First-principles data

β-Hg₃K₂Ge₂S₈ was studied in DFT (PBE), where its cell volume per atom equals 28.0 Å³ per atom. Experiment gives it a volume of 25.76 Å³/atom (293 K, diffraction).